Simulation summary

crystal; space group; system; method; remark; result; measured
RbCaH2F; P4/mmm; Ba at the Rb position (Ba_Rb), 1 out of 6; AM05; doubtful: it includes the strain energy of another functional's geometry; ΔE_sub 0.03 eV; -
Bi2SbGaTe6; Pm; nanosheet, 2L; r²SCAN+rVV10+SOC; doubtful; ionisation energy 5.04 eV; -
PtNi2Cu3Al6; P4mm; Co substituting for Ni (site 1 of 2), 1 in 8; MACE-MPA-0 (machine-learned potential); -; ΔE_sub 0.06 eV; -
2H-WS2; -; -; DD-r²SCANH; -; "calculated largest energy gap near the Fermi level 1.577 eV; calculated gap between the highest occupied and lowest unoccupied levels 1.577 eV"; band gap = 1.3 eV (2H, bulk)
Hf4NiSn; P4/mcc; Ge substituting for Sn, 1 in 4; r2SCAN; -; ΔE_sub -1.03 eV; -
In3AlP4; I-42m; -; HSE06; -; "calculated largest energy gap near the Fermi level 2.087 eV; calculated gap between the highest occupied and lowest unoccupied levels 2.087 eV"; In3AlP4 (alloy, P63mc): band gap = 2.05 eV (nanostructure, 300 K, cathodoluminescence)
Ta2W3C5; Amm2; neutral vacant C site (Va_C) (site 3 of 3), 30 atoms per supercell, pure elements as reference; LDA; doubtful: it includes the strain energy of another functional's geometry; ΔE_f 1.66 eV; -
Co3PdNi; R3m; -; MGGAC; -; magnetization M 1.31 Bohr magnetons per atom; -
FrOsF6; R-3; -; r²SCAN+D3(BJ)-ATM; doubtful; CBM effective mass 6.54 m_e; -
U3Si; I4/mcm; (101) surface, 7.3 Å film; HSE06; -; work function Φ 3.36 eV; -
Bi2SSe2; Pnma; (001) facet, d_slab = 11.5 Å; HSE06; -; E_vac − E_CBM 4.10 eV; -
Ag2HgSnS3Te; Cm; (010) facet, d_slab = 16.3 Å; HSE06; -; ionisation energy 6.47 eV; -
InGa2AlO6; C2/c; (001) surface, 7.8 Å film; PBEsol; -; γ_surf 1.33 J/m²; -
Sr-åkermanite (Sr2MgSi2O7); P-421m; Rb at the Sr position (Rb_Sr), 1 out of 8; r2SCAN; -; "calculated largest energy gap near the Fermi level 5.176 eV; calculated gap between the highest occupied and lowest unoccupied levels 0.000 eV"; undoped Sr2MgSi2O7 (P-421m): optical gap = 7.29 eV (powder, 10 K, host exciton peak in synchrotron VUV excitation spectrum)
ZrSeTe; -; As at the Se position (As_Se) in a sheet, 1 out of 12; PBEsol; doubtful; ΔE_sub 1.47 eV; -
Co2Cu2In2BiSb; Pm; -; r²SCAN+rVV10; -; volume per atom 16.9 Å3/atom; -
Sn3GeS3Se5; P3m1; Nb substituting for Sn (site 2 of 3), 1 in 12; HSE06; doubtful: it includes the strain energy of another functional's geometry; ΔE_sub -1.41 eV; -
Cd3Hg3S4Se2; P3m1; neutral vacant S site (Va_S) (site 1 of 4), supercell size: 36 atoms; HSE06; -; calculated gap between the highest occupied and lowest unoccupied levels 0.997 eV; -
CsScHgF6; P312; -; SevenNet-0+D3(BJ) (machine-learned potential); -; enthalpy of formation -2.87 eV/atom; -
LaCuNiGe2; I-4m2; (100) facet, d_slab = 4.2 Å; r2SCAN; -; "mean nearest-neighbor separation 2.456 Å; slab thickness between the outermost nuclei 2.986 Å; shortest interatomic contact 2.338 Å"; -
Rb2MgMnF6; Fm-3m; neutral interstitial Li atom (Li_i), supercell size: 40 atoms; HSE06; doubtful: the moment doesn't fit the electron count, so bands are partly filled on this k-mesh; "calculated largest energy gap near the Fermi level 5.564 eV; calculated gap between the highest occupied and lowest unoccupied levels 0.000 eV; M_tot per cell 20.75 μ_B; maximum spin magnetic moment on a single atom 4.499 μ_B"; -
Ca2Zn2SO3; Pmm2; -; HSE06@PBE; -; calculated E_gap 2.46 eV; -
Ru2NiCuAl4; I4mm; -; HSE06; -; DOS within ~0.2 eV of E_F 0.203 states/eV per atom; -
TiAu4; C2/m; Pd at the Ti position (Pd_Ti), 1 out of 6; MACE-MPA-0 (machine-learned potential); -; ΔE_sub 1.13 eV; -
Cs2Hg3I8; P1; -; HSE12s; -; "calculated largest energy gap near the Fermi level 2.715 eV; calculated gap between the highest occupied and lowest unoccupied levels 2.715 eV"; -
Ni9Sn2Sb; P4/mmm; Au at the Ni position (Au_Ni) (site 4 of 4), 1 out of 36; r²SCAN+rVV10; doubtful: it includes the strain energy of another functional's geometry; ΔE_sub 0.90 eV; -
ordered SnAs0.8P0.2; I4/mmm; (100) facet, d_slab = 4.0 Å; HSE06; -; work function Φ 5.27 eV; -
Ba2PdCuP2; P-6m2; -; r2SCAN; -; "a 4.200 Å; c-axis length 9.379 Å"; -
LaYPS; R3m; -; r2SCAN; -; enthalpy of formation -2.18 eV/atom; -
PtPdAg14; Amm2; neutral Pt on the Ag site (Pt_Ag) (site 2 of 7), supercell size: 32 atoms; PBEsol; -; DOS within ~0.4 eV of E_F 0.316 states/eV per atom; -
ordered Hf0.25Zr0.75Sb0.5P0.5; P3m1; neutral Hf on the Sb site (Hf_Sb) (next to 3 Hf and 3 Zr), 32 atoms per supercell, pure elements as reference; HSE06; doubtful: it includes the strain energy of another functional's geometry; ΔE_f 5.19 eV; -
RbSnCl3; Amm2; (010) surface, 15.2 Å film; PBEsol; doubtful: the cells may differ in a second way, such as a distortion that only some of them made, so their differences needn't come from the stated change; calculated minimum vertical band gap 2.204 eV; -